Calculated properties

## Heusler TiFe2Sn (Fm-3m, No. 225)
DFT-HSE06 results
mean atomic volume: 13 Å³/atom
experimental value: volume = 13.96 Å³/atom (diffraction)

## LaZrGe (Fmmm, No. 69)
DFT-HSE06 results
mean atomic volume: 26 Å³/atom

## CsAgLi2Sn2S4 (Cm, No. 8)
PBE0 results
mean atomic volume: 30 Å³/atom

## infinite-layer SrCuO2 (P4/mmm, No. 123)
DFT-PBEsol results
mean atomic volume: 13 Å³/atom

## anti-ReO3 Cu3N
MACE-MPA-0 (machine-learned potential) results
mean atomic volume: 14 Å³/atom
experimental value: volume = 13.87 Å³/atom (diffraction)

## ScPt2Zn3 (P6/mmm, No. 191), +1% (0001) biaxial strain
WC results
mean atomic volume: 16 Å³/atom

## Ca3MgO4 (Cmmm, No. 65)
DFT-r2SCAN results
mean atomic volume: 13 Å³/atom

## CsK2InCl6 (R-3, No. 148)
vdW-DF3-opt1 results
mean atomic volume: 33 Å³/atom

## K4H2ClBr (P2/m, No. 10), pressure: 6 GPa
SevenNet-0 (machine-learned potential) results
mean atomic volume: 23 Å³/atom

## Sr2As (I4/mmm)
DFT-PBEsol results
mean atomic volume: 32 Å³/atom

## Ti3Au (P4/mmm, No. 123)
DFT-PBEsol results
mean atomic volume: 17 Å³/atom
experimental value: Ti3Au (Pm-3m): volume = 17.83 Å³/atom (diffraction)

## ZrNiCuAl (F-43m)
mBEEF results
mean atomic volume: 14 Å³/atom

## YNi3Cu2 (P6/mmm, No. 191)
DFT-HSE06 results
mean atomic volume: 14 Å³/atom

## cristobalite-type BPO4 (I-4, No. 82), pressure: 8 GPa
DFT (LDA) results
mean atomic volume: 9 Å³/atom
experimental value: BPO4 (I-4) at ambient pressure: volume = 10.38 Å³/atom (diffraction)

## K2TeCl4 (I4/mmm, No. 139)
SevenNet-l3i5 (machine-learned potential) results
mean atomic volume: 33 Å³/atom

## AuZn5 (P-62m, No. 189)
DFT-r2SCAN results
mean atomic volume: 15 Å³/atom